First-principles data

Within HSE06@PBE, hexagonal cadmium monosulfide (CdS) (space group P6_3/mmc) is found to have a calculated min. direct gap of 1.407 eV. Experimentally, CdS (wurtzite, P63mc) has a band gap of 2.5 eV.
Within HSE06@PBE, orthorhombic zinc selenogallate (ZnGa2Se4) (space group Ama2) ((001) biaxial strain, ε = +0.5%) is found to have a calculated min. direct gap of 1.710 eV. Measurements on unstrained ZnGa2Se4 (defective stannite, I-42m) find a band gap of 2.44 eV (single crystal, 0 K, temperature-dependent optical absorption).